Computed values

In experiments on unstrained AlP (phase not stated), the smallest direct gap is 3.62 eV (77 K). With PBE0, we obtain for wurtzite aluminum phosphide (+2% uniaxial strain along [1-100], other dimensions held) a calculated direct band gap of 3.735 eV. With GLLB-SC, we obtain for CsGeI2Br [Pmmm] (+1% uniaxial strain along [100]) an effective mass of electrons of 0.25 m0. Calculations on Zn2AsBr [R3m] (+2.25% uniaxial strain along [11-20]) with vdW-DF yield a calculated band gap of 0.00 eV. Calculations on hafnium cobalt nickel silicide (HfCoNiSi2) [I-4m2] (+3% uniaxial strain along [001]) with GGA-PBEsol yield a net magnetization of 0.00 μB/atom. Calculations on MnB2O4 [C2/c] with PBE+U yield a maximum site-projected spin moment of 4.640 Bohr magnetons. Experimentally, ZrS (P4/nmm) has a volume of 19.88 Å³/atom (diffraction). Calculations on zirconium monosulfide [P4/nmm] with DFT-LDA yield an atomic volume of 16.9 A^3/atom. Experimentally, YFe1.6Mn0.4 (alloy, Fd-3m) has a saturation moment per atom of 0.667 μB (extrapolated to 0 K from 80 K). With GGA-PBE, we obtain for Y5Mn2Fe8 intermetallic [I41/a] a net magnetization of 0.97 μB/atom. With GGA-PBEsol, we obtain for MgZnSi2As4 [I-4] (-2.4% uniaxial strain along [110]) an atomic volume of 22.2 A^3/atom.